DFT results

Task: estimate the HSE06 result for In3GaSe3S (space group No. 156) ((0001)-plane biaxial strain: -0.5%).
Answer: theoretical band gap 1.34 eV

Task: estimate the PBE result for ordered Ga0.5Al0.5P (space group No. 156) (uniaxially strained by -1.5% along [11-20]).
Answer: electron effective mass 0.37 electron masses

Q: What does LDA give for SbNbBi2Cl2 (space group No. 156)?
A: The density of states within about 0.2 eV of the Fermi level is 0.571 states/eV per atom.

Q: What does PET-OMat-S (machine-learned potential) give for Ni4AgCuSn2 (space group No. 123)?
A: The shear modulus (Hill average) is 29.11 GPa, the Young's modulus (Hill average) is 81.71 GPa, the elastic constant C11 is 217.1 GPa, the elastic constant C12 is 67.44 GPa, the elastic constant C13 is 138.9 GPa and the elastic constant C33 is 144.9 GPa.

Q: What does LAK give for ordered Mg0.75Cd0.25O (space group No. 221)?
A: The volume is 10.8 Å³ per atom.

Task: estimate the AM05 result for WMoP2As2 (space group Cm) (+1% uniaxial strain along [001]).
Answer: density of states within about 0.2 eV of the Fermi level 0.186 states/eV per atom

Q: What does SevenNet-l3i5 (machine-learned potential) give for NbTi3O8 (space group No. 186)?
A: The energy relative to the C2/m structure is 63.66 meV/atom.

Task: estimate the PET-MAD-S 1.6 (machine-learned potential) result for L12 Pt3Ga (space group No. 221).
Answer: shear modulus (Hill average) 67.67 GPa, Young's modulus (Hill average) 183.7 GPa, elastic constant C11 277.7 GPa, elastic constant C12 182.2 GPa, elastic constant C44 85.45 GPa and Poisson's ratio (Hill average) 0.357

Q: What does PBEsol give for Ir2PtNiSi4 (space group No. 38) ((010)-plane biaxial strain: -2.4%)?
A: The density of states within about 0.2 eV of the Fermi level is 0.388 states/eV per atom, the energy relative to the unstrained cell is 11.81 meV/atom and the mean in-plane stress, positive in tension is -3.734 GPa.

Task: estimate the PBE result for Mn3Co3Ga2 (space group No. 166) ((0001)-plane biaxial strain: +1.2%) (remark: doubtful).
Answer: lattice constant a 4.129 Å, lattice constant c 20.23 Å, density 8.024 g/cm³, mean distance to the nearest neighbour 2.490 Å, shortest distance from Co to its first shell of neighbours 2.456 Å and longest distance from Co to its first shell of neighbours 2.536 Å

Task: estimate the PBEsol result for Ga2AsBi (space group P3m1).
Answer: bulk modulus 53 GPa

Q: What does PBE give for NiSnNb2O8 (space group C2/m)?
A: The lattice constant a is 8.900 Å, the lattice constant b is 5.921 Å, the lattice constant c is 6.394 Å, the density is 4.843 g/cm³, the mean distance to the nearest neighbour is 1.882 Å and the β of the conventional cell is 91.53 °.

Q: What does r2SCAN give for SnSe (tin selenide) (space group No. 216)?
A: The volume is 38.0 Å³ per atom.
Experimentally, SnSe (Fm-3m) has a volume of 27.27 Å³/atom (diffraction).

Q: What does r2SCAN give for CoNiSnS4 (space group No. 8)?
A: The density of states within about 0.2 eV of the Fermi level is 0.309 states/eV per atom.

Q: What does PET-OMat-S (machine-learned potential) give for alpha-cobalt (space group No. 194) (under an applied pressure of 20 GPa) (remark: without LO-TO splitting)?
A: The highest zone-center phonon is 381 cm⁻¹.

Task: estimate the r2SCAN result for Na2Si2O5 (sodium disilicate) (space group No. 123) ((100)-plane biaxial strain: -0.5%).
Answer: volume 9.5 Å³ per atom
Experiment gives unstrained Na2Si2O5 (P21/c) a volume of 13.64 Å³/atom (diffraction).